Q: What does DFT (PBE) give for SrNi2As2 (I4/mmm)?
A: The cell length a is 4.155 angstrom, the c-axis length is 10.64 angstrom, the calculated density is 6.416 g/cm3 and the mean NN distance is 2.561 angstrom.
Experimentally, it has a = 4.154, c = 10.29 Å (ThCr2Si2-type tetragonal, 300 K).